AgTe (Pnma)
functional: vdW-DF3-opt2
cell volume per atom: 26 A^3/atom
lab value: volume = 25.74 Å³/atom (diffraction)

schafarzikite (FeSb₂O₄)
functional: r²SCAN+U, harmonic
remark: with Born charges and ε∞ in PBEsol+U
highest zone-center phonon frequency with LO-TO splitting: 731 cm-1